DFT results

Q: What does PBEsol give for Na2AgAuS2 (C2/c)?
A: The volume is 22.5 Å³ per atom.

Task: estimate the r2SCAN result for CsLaCo2O6 (Fm-3m).
Answer: volume 11.8 Å³ per atom

Q: What does r2SCAN+rVV10 give for As2PoTe2 (C2/m)?
A: The volume is 29.8 Å³ per atom.

Task: estimate the r2SCAN+U result for Co2Si5O12 (P222).
Answer: volume 14.0 Å³ per atom

Task: estimate the r2SCAN result for Sr2BN2(N3) (R-3m).
Answer: volume 18.2 Å³ per atom

Task: estimate the PBE result for CaFeAlTe4 (P3m1).
Answer: volume 34.1 Å³ per atom

Q: What does r2SCAN+U+rVV10 give for Fe2OBr4 (C2/m)?
A: The volume is 28.2 Å³ per atom.

Q: What does PBE give for Tm3Sc4S8 (P4/mmm)?
A: The volume is 19.9 Å³ per atom.

Q: What does r2SCAN+rVV10 give for Th2P2Te (P-3m1)?
A: The volume is 29.2 Å³ per atom.

Task: estimate the r2SCAN result for NaCa2CmTe4 (I4/mmm).
Answer: volume 32.4 Å³ per atom

Task: estimate the r2SCAN result for NaAgBr2 (R-3m).
Answer: volume 25.3 Å³ per atom

Q: What does r2SCAN+rVV10 give for RbCdAs (P6_3/mmc)?
A: The volume is 31.4 Å³ per atom.

In the lab, AgBr (Fm-3m) shows a volume of 24.04 Å³/atom (diffraction).
Task: estimate the HSE06 result for AgBr (P3m1).
Answer: volume 28.4 Å³ per atom

Q: What does r2SCAN give for NaCuV2O6 (R3)?
A: The volume is 10.3 Å³ per atom.

Q: What does r2SCAN give for Ti6RuB2 (Cmmm)?
A: The volume is 13.7 Å³ per atom.

Experiment gives MgI2 (P-3m1) a volume of 34.18 Å³/atom (150 K, diffraction).
Task: estimate the r2SCAN+rVV10 result for CdI2-type MgI2 (P-3m1).
Answer: volume 34.3 Å³ per atom

Experimentally, UPt (Cmcm) has a volume of 21.93 Å³/atom (diffraction).
Q: What does r2SCAN give for UPt (Cmcm)?
A: The volume is 22.9 Å³ per atom.

Task: estimate the r2SCAN result for Ruddlesden-Popper Sr2ZrO4 (I4/mmm).
Answer: volume 15.5 Å³ per atom

In experiments on MnF3 (C2/c), the volume is 12.55 Å³/atom (diffraction).
Task: estimate the r2SCANh result for MnF3 (C2/m).
Answer: volume 11.8 Å³ per atom

Task: estimate the r2SCAN+rVV10 result for BaAcSn2 (Fm-3m).
Answer: volume 35.4 Å³ per atom

Task: estimate the r2SCAN result for UIrPtSi2 (P4/nmm).
Answer: volume 17.0 Å³ per atom

Q: What does PBE give for Y2AuIn (P4/mmm)?
A: The volume is 25.2 Å³ per atom.

Task: estimate the r2SCAN result for LaRu2Ga2 (I4/mmm).
Answer: volume 18.8 Å³ per atom

Q: What does r2SCAN+rVV10 give for Mn2Al2O5(OH)3 (Pm)?
A: The volume is 7.8 Å³ per atom.